{"compound": "zincblende cadmium monosulfide", "method": "DFT-HSE06", "computed band gap [eV]": 2.10, "observed": "band gap = 2.42 eV (sphalerite, 298 K)"}
{"compound": "orthorhombic BeCdSeTe", "space_group": "Pmm2, #25", "method": "r²SCAN+D3(BJ)", "computed band gap [eV]": 1.50}
{"compound": "monoclinic SrPb2Br5Cl", "space_group": "Cm, #8", "method": "DFT-PBEsol", "computed band gap [eV]": 3.31}
{"compound": "monoclinic MgWS4", "space_group": "P2/c, #13", "system": "-3% biaxial strain parallel to (100)", "method": "TASK", "computed band gap [eV]": 0.45}
{"compound": "NbHfC", "space_group": "P3m1", "system": "on the lattice of NbWC", "method": "DFT-HSE06", "computed band gap [eV]": 0.00}
{"compound": "cubic Na3AsSe4", "space_group": "I-43m, #217", "system": "at the lattice parameters of Na3PSe4", "method": "DFT-HSE06", "computed band gap [eV]": 1.58}
{"compound": "triclinic barium digermanate (BaGe2O5)", "space_group": "P-1, #2", "method": "DFT-PBEsol", "computed band gap [eV]": 2.28}
{"compound": "Ag2TlBiCl6", "space_group": "R3", "system": "+3% biaxial strain in the (0001) plane", "method": "r²SCAN+SOC", "computed band gap [eV]": 2.09}
{"compound": "monoclinic TiSi2O6", "space_group": "C2, #5", "method": "PBEsol+DMFT", "computed band gap [eV]": 5.69}
{"compound": "orthorhombic Mg3ZnY2Si4", "space_group": "Fmmm, #69", "method": "HSE12", "computed band gap [eV]": 0.00}
{"compound": "Ga4AsSb3", "space_group": "R3m", "method": "DFT-r2SCAN", "computed band gap [eV]": 0.00, "observed": "GaAs0.25Sb0.75 (alloy, F-43m): band gap = 0.68 eV (polycrystal, 300 K, optical)"}
{"compound": "tetragonal MgAl2Se4", "space_group": "I-42m, #121", "method": "LC-ωPBE", "computed band gap [eV]": 7.88}
{"compound": "orthorhombic ditantalum pentoxide (Ta2O5)", "space_group": "Cmmm, #65", "system": "at 6 gigapascals", "method": "DFT-HSE06", "computed band gap [eV]": 3.62, "observed": "Ta2O5 (Amm2) at ambient pressure: band gap = 4.0 eV (powder, diffuse reflectance)"}
{"compound": "MgZn3S3Te", "space_group": "P3m1", "method": "GW (G₀W₀@HSE06)", "computed band gap [eV]": 1.72}
{"compound": "wurtzstannite copper zinc silicon selenide", "method": "DFT-HSE06", "computed band gap [eV]": 1.69, "observed": "band gap = 2.2 eV (wurtz-stannite, indirect, E parallel to c, extrapolated to 0 K)"}
{"compound": "cubic MoPt3", "space_group": "Pm-3m, #221", "method": "DFT-PBEsol", "computed band gap [eV]": 0.00}